Computed values

| Compound | Symmetry | Case | Functional | Remark | Result | experiment |
|---|---|---|---|---|---|---|
| WMoSe3Te | P3m1 | -3.6% biaxial strain in the (0001) plane, other dimensions held | HSE06@PBE | - | theoretical minimum direct band gap 1.635 eV | - |
| HfZr2S5Se | P3m1 | applied [1-100]–[11-20] shear of +2.25% | GGA-PBE | - | theoretical minimum direct band gap 0.811 eV | - |
| KLiO | F-43m | - | MACE-MPA-0 (machine-learned potential) | - | volume 17.1 Å3/atom | - |
| WSnGe2O8 | P2/m | - | GGA-PBEsol | - | volume 10.7 Å3/atom | - |
| wurtzite GaP | P63mc | - | SCAN | - | elastic stiffness constant C33 201.7 GPa; elastic stiffness constant C44 45.43 GPa; ν_VRH 0.249; empirically estimated Vickers hardness 8.351 GPa; longitudinal wave velocity of the polycrystalline aggregate 6.373 km/s; speed of sound (shear waves, polycrystal) 3.684 km/s | GaP (F-43m): Poisson's ratio = 0.31 (single crystal), nanoindentation hardness = 10.9 GPa (load 0.01 N), longitudinal speed of sound = 6.32 km/s (298 K), transverse speed of sound = 3.75 km/s |
| CGeSi14 | P-42m | - | GFN1-xTB (tight binding) | - | elastic stiffness constant C44 60.93 GPa | - |
| CoCuAl5 | Cm | under uniaxial strain of -1.2% in the [010] direction | r²SCAN | - | volume 14.0 Å3/atom | - |
| PdNi | Pmmn | - | GGA-PBEsol | - | electronic DOS in a window of about ±0.2 eV centered on the Fermi energy 1.582 states/eV per atom; Fermi velocity averaged over the Fermi surface 2.306 10⁵ m/s; degree of spin polarisation around EF -78.04 %; maximum local spin moment 0.784 Bohr magnetons; ħω_p (directional average) 6.099 eV; direction-averaged resistivity scaling figure of merit (ρ0λ) 5.680 10⁻¹⁶ Ω m² | - |
| TiV2NbO8 | C2/m | +1.6% biaxial strain in the (010) plane | GGA-PBE | - | largest O–ligand distance in the first coordination shell 2.056 angstrom; lattice strain Δd/d0 of the (010) planes -0.920 % | - |
| NaLiCl2 | P4/mmm | (001) biaxial strain, ε = -3% | GGA-PBE | - | lattice strain Δd/d0 of the (001) planes 1.943 % | - |
| GeSiO4 | C2/m | at 1.5 GPa | GGA-PBE | - | hole effective mass (harmonic mean over directions) 1.274 mₑ | - |
| LaLuAl2O6 | R32 | (0001) biaxial strain, ε = -1.2% | GGA-PBE | - | E(ε) − E(0) 4.727 meV atom⁻¹; mean in-plane normal stress in the tension-positive convention -5.637 GPa | - |
| In2Ga3P5 | C2 | - | PET-MAD-S 1.6+D3(BJ) (machine-learned potential) | - | K0 75 GPa | - |
| In2AlAsSb2 | Pm | - | GGA-PBE | - | average Al-site bond length (4 nearest neighbors) 2.670 angstrom | - |
| Ge9Si7 | Pm | +2.4% biaxial strain in the (100) plane, other dimensions held | GGA-PBEsol | - | mean in-plane normal stress in the tension-positive convention 4.284 GPa | - |
| Cs6PAs | P-6m2 | - | GGA-PBE | - | volume 49.7 Å3/atom | - |
| Na2MgZn | P6_3/mmc | - | DFT-LDA | - | formation energy per atom 0.10 eV per atom | - |
| Ge-I | - | - | GFN1-xTB (tight binding) | - | empirically estimated Vickers hardness 4.947 GPa; longitudinal wave velocity of the polycrystalline aggregate 4.782 km/s; speed of sound (shear waves, polycrystal) 2.574 km/s; θD from the mean sound velocity 295.0 K | Knoop hardness = 7.65 GPa, longitudinal speed of sound = 5.295 km/s (cubic, 0 K), transverse speed of sound = 3.18 km/s (298 K, quasi-isotropic), Debye temperature = 374 K (compiled low-temperature limit) |
| Al2Sn | I4/mmm | - | rev-vdW-DF2 | doubtful: it relaxed to a cell whose proportions differ from the given one's by over 8%; without LO-TO splitting | ω_max(Γ) 224 cm^-1 | - |
| HfZr4TiN6 | Cm | (100) biaxial strain, ε = -1.2% | GGA-PBEsol | - | electronic DOS in a window of about ±0.4 eV centered on the Fermi energy 0.295 states/eV per atom | - |
| Ta3Co8Al | C2/m | under an applied pressure of 1.5 GPa | GGA-PBE | - | volume 12.2 Å3/atom | - |
| Rb2LiRhBr6 | P-3m1 | - | PET-MAD-S 1.6 (machine-learned potential) | - | elastic stiffness constant C44 1.42 GPa; ν_VRH 0.329 | - |
| Sc2H3P3O9 | P63/m | - | r²SCAN | - | volume 13.8 Å3/atom | volume = 13.52 Å³/atom (293 K, diffraction) |
| Cd3TeO6 | P21/c | +1.5% biaxial strain in the (010) plane | GGA-PBEsol | - | E(ε) − E(0) 2.995 meV atom⁻¹; mean in-plane normal stress in the tension-positive convention 2.673 GPa | - |
| t-HfO2 | - | (001) biaxial strain, ε = -3% | GGA-PBE | - | theoretical minimum direct band gap 4.746 eV | unstrained HfO2 (monoclinic, P21/c): smallest direct gap = 5.61 eV (powder, 300 K, diffuse reflectance) |
| InGa2AlO6 | R3 | - | HSE06@PBE | - | theoretical band gap 4.00 eV | - |
| Sn2Bi2Te5 | Cm | - | PET-MAD-S 1.6 (machine-learned potential) | - | formation energy per atom -0.25 eV per atom | - |
| ZrTiS2Se2 | - | 2D sheet, uniaxial strain εyy = +2%, y in-plane and ⊥ shortest lattice vector | GGA-PBEsol | - | lattice parameter a 3.533 angstrom; length of lattice vector b 6.289 angstrom; average nearest-neighbor distance 2.492 angstrom; thickness d from the bottommost to the topmost atom 3.138 angstrom; minimum distance from Se to its nearest neighbors 2.556 angstrom; largest Se–ligand distance in the first coordination shell 2.677 angstrom | - |
| MoPt2-type VNi2 | - | under uniaxial strain of +1% in the [100] direction | MEAM (force field) | doubtful: it relaxed to a cell whose proportions differ from the given one's by over 8% | softest optical mode frequency at q = 0 (negative if unstable) 220.9 cm^-1 | - |
| NaCoCl3 | Cmcm | ε_biax = +1.6% in the (001) plane, all other strains zero | GGA-PBEsol | - | maximum local spin moment 2.473 Bohr magnetons | - |
| Cu2CoPtAl4 | Cmmm | (100) biaxial strain, ε = +1% | GGA-PBEsol | - | lattice parameter a 5.807 angstrom; length of lattice vector b 11.90 angstrom; length of lattice vector c 2.994 angstrom; crystal density 7.850 g/cc; average nearest-neighbor distance 2.528 angstrom; minimum distance from Pt to its nearest neighbors 2.603 angstrom | - |
| alpha-SrSi2 | - | - | WC | - | volume 22.9 Å3/atom | volume = 23.26 Å³/atom (diffraction) |